Simulation summary

1. Al2NP [Pmc21], pressurized to 8 GPa: GGA-PBEsol computed minimum vertical band gap 0.668 eV
2. AlAgRb2Cl6 [Fm-3m]: HISS computed minimum vertical band gap 4.508 eV
3. Rb2PtSe2 [Immm]: HSE06 computed minimum vertical band gap 2.665 eV
4. GeGaAsS [P3m1]: LDA computed minimum vertical band gap 0.507 eV
5. Zn3CdBe3Te7 [R3m]: HSE06 computed minimum vertical band gap 2.271 eV
6. V2MgO6 [C2/m], (010)-plane biaxial strain: -1.6%: r²SCANh computed minimum vertical band gap 4.025 eV
7. Al2ZnSiP4 [I-42m], lattice parameters set to ZnGa2SiP4 values: r²SCAN+SOC computed minimum vertical band gap 1.729 eV
8. Mg2CdZnTe4 [P-4m2], at 1.5 GPa: HSE06 computed minimum vertical band gap 2.522 eV
9. AlGa3In3As7 [R3m]: HSE06 computed minimum vertical band gap 0.731 eV
10. TlKRb2Cl4 [P2/m]: revTPSS computed minimum vertical band gap 4.368 eV
11. wurtzite GaAs [P63mc]: HSE06 computed minimum vertical band gap 1.377 eV [experiment: GaAs (F-43m): band gap 1.42 eV (300 K)]
12. RbH2I [Pmmn], lattice parameters set to CsH2I values: HISS computed minimum vertical band gap 5.676 eV
13. HfSnF6 [Fm-3m]: DSH computed minimum vertical band gap 8.172 eV
14. cubic ZrBaO3 [Pm-3m], [110]–[001] shear strain: +1.5%: HISS+SOC computed minimum vertical band gap 5.667 eV [experiment: unstrained ZrBaO3 (cubic perovskite, Pm-3m): smallest direct gap 4.86 eV (UV-visible transmittance)]
15. monoclinic BaCO3: DD-r²SCANH computed minimum vertical band gap 8.514 eV
16. AlGa3In2As6 [P3m1]: PBEsol+D3(BJ) (remark: doubtful: the gap is so narrow that the bands may be crossed or inverted) computed minimum vertical band gap 0.031 eV